DFT results

Compound, Symmetry, Method, Remark, Result, observed
Cr₂Ta₄O₁₃ (chromium tantalum oxide), C2/m, PBE, -, magnetic moment 0.00 μB per atom, -
Tl2TiS3, P21/m, r²SCAN+rVV10, -, magnetic moment 0.00 μB per atom, -
Na₂BiAs (sodium bismuth arsenide), P2₁/c, r²SCAN+rVV10, -, shear modulus 11 GPa; Young's modulus 28.5 GPa, -
TlAlSi₂S₆, P1, r²SCAN+rVV10, -, volume 22.4 Å³ per atom, -
Ti₅SiAs₂, I4/mcm, r²SCAN, -, formation energy -0.94 eV per atom, -
NaCaYF₆ (sodium calcium yttrium fluoride), P-6, r²SCAN, -, magnetic moment 0.00 μB per atom, -
TaBeBC, P-3m1, PBE, -, density 10.02 g/cm³; energy above competing phases 9 meV/atom; cohesive energy 7.00 eV/atom; states at Fermi level 0.16 per eV per atom, -
CaAl2O4, P2/m, r²SCAN, -, volume 10.8 Å³ per atom, CaAl2O4 (P21/c): volume 12.76 Å³/atom (diffraction)
LaPd2O4, I41/a, PBE, -, volume 13.3 Å³ per atom, -
YMn₂B₂ (yttrium manganese boride), I4/mmm, PBEsol, -, density 6.35 g/cm³; states at Fermi level 0.47 per eV per atom, -
InPaF₆ (indium protactinium fluoride), R-3, r²SCAN, -, density 4.69 g/cm³; energy above competing phases 84 meV/atom; cohesive energy 5.21 eV/atom, -
Zr₂BCl₂, P-3m1, r²SCAN+rVV10, -, density 4.56 g/cm³; energy above competing phases -69 meV/atom; cohesive energy 5.84 eV/atom; states at Fermi level 0.22 per eV per atom, -
NaDySe₂ (sodium dysprosium selenide), R-3m, r²SCAN+rVV10, -, density 5.70 g/cm³; energy above competing phases -156 meV/atom, -
Li₂Eu₂Te₃ (lithium europium telluride), R-3m, PBE, -, formation energy -1.42 eV per atom, -
zinc telluride (ZnTe), P6₃/mmc, PBE, -, density 6.62 g/cm³; energy above competing phases 315 meV/atom; cohesive energy 1.92 eV/atom; states at Fermi level 0.32 per eV per atom, "ZnTe (F-43m): cohesive energy 2.28 eV per atom (printed per chemical bond, four bonds per atom pair); ZnTe (zincblende, F-43m): density 5.72 g/cm³ (300 K)"
KNaMgTe₂ (potassium sodium magnesium telluride), Pbcm, PBE, -, magnetic moment 0.00 μB per atom, -
Co2MnMoO6, R3, r²SCAN+U, -, formation energy -1.68 eV per atom, -
K3MnTe4Br, I4/mcm, PBE, -, volume 41.4 Å³ per atom, -
Li2MgC, P63/mmc, r²SCAN, -, magnetic moment 0.00 μB per atom, -
ErCrTeO6, P-31c, r²SCAN+U, 4f moments left out, largest atomic moment 2.42 μB; magnetisation 0.00 T; lead of parallel spins over the best other order -6 meV per magnetic atom, -
Sr₂CoOsO₆ (strontium cobalt osmium oxide), I4/m, r²SCAN, -, formation energy -2.10 eV per atom, -
CeAlSi (cerium aluminum silicide), I4₁md, PBE, -, volume 21.5 Å³ per atom, -
NaMgF3, Pm-3m, r²SCAN, -, density 2.95 g/cm³; energy above competing phases 50 meV/atom; cohesive energy 4.55 eV/atom, "NaMgF3 (neighborite, Pnma): density 3.06 g/cm³ (calculated from X-ray cell)"
V2O5, Fdd2, r²SCAN, -, density 2.22 g/cm³; cohesive energy 5.78 eV/atom, "V2O5 (Pmmn): cohesive energy 5.6292 eV per atom (0 K); V2O5 (shcherbinaite, Pmmn): density 3.36 g/cm³ (synthetic)"